1. Mn10C2N3 (No. 109): r2SCAN+rVV10 largest site-resolved magnetic moment 3.27 μB, saturation magnetization 0.26 T, abs(P(EF)) 5 %, ferromagnetic stabilization energy relative to the lowest competing magnetic order -107.1 meV per magnetic atom
2. V7Mn8Si (No. 160): r2SCAN meta-GGA largest site-resolved magnetic moment 3.54 μB, saturation magnetization 0.01 T, abs(P(EF)) 24 %
3. LiFe5O8 (No. 212): r2SCAN+U largest site-resolved magnetic moment 3.92 μB, saturation magnetization 0.40 T, ferromagnetic stabilization energy relative to the lowest competing magnetic order -265 meV per magnetic atom; vs experiment: saturation magnetisation = 0.39 T (saturation)
4. Nb2Fe (No. 164): r2SCAN meta-GGA largest site-resolved magnetic moment 2.17 μB, saturation magnetization 0.00 T, abs(P(EF)) 0.00 %, ferromagnetic stabilization energy relative to the lowest competing magnetic order -8 meV per magnetic atom
5. ZnCoS2 (No. 122): r2SCAN+rVV10 largest site-resolved magnetic moment 2.24 μB, saturation magnetization 0.00 T, ferromagnetic stabilization energy relative to the lowest competing magnetic order -120.3 meV per magnetic atom
6. ScNbSe4 (No. 12): r2SCAN+rVV10 largest site-resolved magnetic moment 0.26 μB, saturation magnetization 0.00 T, abs(P(EF)) 0.00 %, ferromagnetic stabilization energy relative to the lowest competing magnetic order -6 meV per magnetic atom
7. CsCoO2 (I-42d): HSE06 hybrid DFT largest site-resolved magnetic moment 2.83 μB, saturation magnetization 0.00 T, ferromagnetic stabilization energy relative to the lowest competing magnetic order -265.3 meV per magnetic atom; vs experiment: CsCoO2 (Cmce): ordered moment = 2.628 μB (for Co, 300 K, neutron powder diffraction)
8. Mn3S4 (No. 2): r2SCAN+rVV10 largest site-resolved magnetic moment 4.16 μB, saturation magnetization 0.00 T, abs(P(EF)) 0.00 %, ferromagnetic stabilization energy relative to the lowest competing magnetic order -97 meV per magnetic atom
9. Au2VSb (No. 12): r2SCAN+rVV10 largest site-resolved magnetic moment 2.20 μB, saturation magnetization 0.00 T, abs(P(EF)) 3 %, ferromagnetic stabilization energy relative to the lowest competing magnetic order -209 meV per magnetic atom
10. SrCrO3 (No. 20): r2SCAN+U largest site-resolved magnetic moment 1.59 μB, saturation magnetization 0.00 T, ferromagnetic stabilization energy relative to the lowest competing magnetic order -21.6 meV per magnetic atom; vs experiment: SrCrO3 (tetragonal perovskite, P4/mmm): ordered moment = 0.8 μB (for Cr, minority tetragonal phase)
11. NiTi2Te5 (No. 164): r2SCAN+rVV10 largest site-resolved magnetic moment 0.20 μB, saturation magnetization 0.01 T, abs(P(EF)) 15 %
12. CuCo3O4 (No. 131): r2SCAN+U largest site-resolved magnetic moment 2.43 μB, saturation magnetization 0.00 T, ferromagnetic stabilization energy relative to the lowest competing magnetic order -65 meV per magnetic atom